Calculated properties

| Crystal | Space group | Case | Method | Remark | Result | expt. |
|---|---|---|---|---|---|---|
| Ba8Sr6Pt | R-3 | - | r²SCAN | - | field gradient Vzz (Sr) -0.79 ×10²¹ V/m²; quadrupole coupling size (Sr) 5.86 MHz; highest NQR line (Sr) 0.951 MHz; field gradient Vzz (Pt) -4.75 ×10²¹ V/m²; field gradient's asymmetry (Pt) 0.00 | - |
| Ag3ReI2Br6 | C2/m | - | r²SCAN | - | Curie temperature 168 K; mean field temperature 226 K; Curie Weiss temperature 226 K; magnon bandwidth 88 meV | - |
| Rb3ZrS3 | C2/m | - | r2SCAN+rVV10 shifted to the HSE06 gap | - | onset of direct absorption at 10 per μm 1.53 eV | - |
| Ag3AsO4 | C2/c | - | GW (G0W0 from r2SCAN) | - | calculated least direct gap 2.10 eV; calculated band gap with spin-orbit coupling 1.58 eV; calculated least direct gap with spin-orbit coupling 2.08 eV | Ag3AsO4 (P-43n): band gap = 1.55 eV (powder, diffuse reflectance), band gap = 1.6 eV (powder) |
| BaAl2Se4 | Cccm | n-type conduction | HSE06 + SOC | - | highest power factor over relaxation time (300 K) 9.0 ×10¹⁰ W/(m K² s); highest power factor over relaxation time (600 K) 23 ×10¹⁰ W/(m K² s); highest power factor over relaxation time (900 K) 33 ×10¹⁰ W/(m K² s) | - |
| PaSe4Br6 | P-1 | - | r2SCAN+rVV10 shifted to the HSE06 gap | - | refractive index at 589 nm (at 43° from c) 1.93; refractive index at 589 nm (at 32° from b) 2.65; refractive index at 589 nm (at 39° from a) 2.68 | - |
| La2IrSn2 | C2/m | 193Ir Mössbauer spectrum | r²SCAN | - | quadrupole splitting (Ir) 5.04 mm/s; field gradient Vzz (Ir) 31.8 ×10²¹ V/m²; field gradient's asymmetry (Ir) 0.41 | - |
| Mn2Ga2S5 | P-3m1 | - | r2SCAN + SOC | - | orbital moments (spins along [0.27 0.55 1], Mn) 0.006 μB; orbital moments (spins along a, Mn) 0.005 μB | - |
| BaIr3Ge2 | P6/mmm | - | r²SCAN | - | field gradient Vzz (Ir) 5.82 ×10²¹ V/m²; field gradient's asymmetry (Ir) 0.32 | - |
| rhombohedral KTbS2(10-14)/cubic ZnGa2O4(100) interface | - | - | r2SCAN+rVV10 with HSE06 band edges | 4f levels left out; this method missed its lab check | valence offset (film less substrate) 2.29 eV; conduction offset (film less substrate) 1.01 eV | - |
| tetragonal ZnSnAs2(100)/tetragonal AlInAs2(001) [zincblende (100)] interface, coincidence cell 3 | - | - | HSE06 | not checked against measurements | valence offset (film less substrate) 0.29 eV | - |
| SrCoIrO6 | P312 | - | r2SCAN+U | - | field gradient's asymmetry (Co) 0.52 | - |
| elpasolite Cs2AgBiCl6 | - | geometry from r2SCAN plus rVV10 nonlocal correlation | evGW0 | - | calculated least direct gap 4.95 eV | - |
| MnFeOTe | P21/m | - | r²SCAN | - | magnetisation 0.19 T; spin polarisation at Fermi level 71 % | - |
| C7H7NO2S | P21/c | - | r2SCAN+rVV10 shifted to the HSE06 gap | - | efficiency of an ideal solar cell 0.5 μm thick by direct absorption 5.6 % | - |
| Y5Ir2 | C2/c | Mössbauer hyperfine parameters of 193Ir | r²SCAN | - | quadrupole splitting (Ir) 3.57 mm/s; field gradient Vzz (Ir) 22.6 ×10²¹ V/m²; field gradient's asymmetry (Ir) 0.39 | - |
| Ba3NiO4 | R-3 | - | r2SCAN+U | - | shear modulus 34.4 GPa; Young's modulus 89.9 GPa; Poisson ratio 0.31; density 5.99 g/cm³; hydrostatic bulk modulus 75.9 GPa; universal anisotropy index 0.33 | - |
| LiCeCd6 | P4/mmm | - | r²SCAN | - | electrons per atom (filled shells, Ce 5d) 3.3; band centre from the Fermi level (filled shells, Ce 5d) -1.66 eV; electrons per atom (filled shells, Ce 4f) 1.1; band centre from the Fermi level (filled shells, Ce 4f) -0.50 eV; electrons per atom (filled shells, Cd 4d) 10; band centre from the Fermi level (filled shells, Cd 4d) -9.11 eV | - |
| BaMgPt | Pnma | - | r²SCAN | - | field gradient Vzz (Pt) 14.0 ×10²¹ V/m²; field gradient's asymmetry (Pt) 0.98 | - |
| Ba3CaGe2 | Ibam | holes | r2SCAN + SOC | The undoped crystal's own electrons and holes change the coefficient by 10 μV/K or more up to 10¹⁸ per cm³ at 300 K, up to 10¹⁹ at 600 K and up to 10²⁰ at 900 K, and the second set's often at heavier doping and lower temperature too. Those values, of which some even have their sign reversed, hang on the gap, and on giving electrons and holes the same relaxation time. r2SCAN usually makes a gap too narrow. HSE06 gives these bands a gap of 0.33 eV | Seebeck coefficient at 900 K (doping 1e+19 per cm³) 23 μV/K | - |
| La3Ag2Au | Cmmm | - | r²SCAN | - | field gradient Vzz (Au) -5.35 ×10²¹ V/m²; field gradient's asymmetry (Au) 0.52; quadrupole coupling size (Au) 70.8 MHz; highest NQR line (Au) 37.0 MHz | - |
| RbIrPbH6 | P3m1 | - | r²SCAN | - | field gradient Vzz (Ir) -7.95 ×10²¹ V/m²; field gradient's asymmetry (Ir) 0.00 | - |
| ZnIn2SeS3 | P1 | - | r2SCAN+rVV10 | - | rms displacement along one axis at 298 K (Zn) 0.118 Å; rms displacement along one axis at 298 K (In) 0.113 Å; rms displacement along one axis at 298 K (Se) 0.109 Å; rms displacement along one axis at 298 K (S) 0.110 Å | - |
| TaNiRhIr | Pmmm | Mössbauer hyperfine parameters of 193Ir | r²SCAN | - | quadrupole splitting (Ir) 1.93 mm/s; field gradient Vzz (Ir) 12.1 ×10²¹ V/m²; field gradient's asymmetry (Ir) 0.42 | - |